Calculations on kermesite (Sb2OS2) (#2) with r2SCAN+rVV10 yield a volume of 22 Å³ per atom. In the lab, it shows a volume of 21.36 Å³/atom (diffraction).

With r2SCAN+rVV10, we obtain for HgSO4 (Pmn21) a volume of 13 Å³ per atom. Experiment gives HgSO4 (Pmn21) a volume of 12.65 Å³/atom (diffraction).

Calculations on Th3Si2 (#127) with DFT (r2SCAN) yield a volume of 26 Å³ per atom. Experiment gives Th3Si2 (P4/mbm) a volume of 25.50 Å³/atom (diffraction).

With DFT (r2SCAN), we obtain for BaSn (#63) a volume of 40 Å³ per atom. In experiments on BaSn (Cmcm), the volume is 38.53 Å³/atom (diffraction).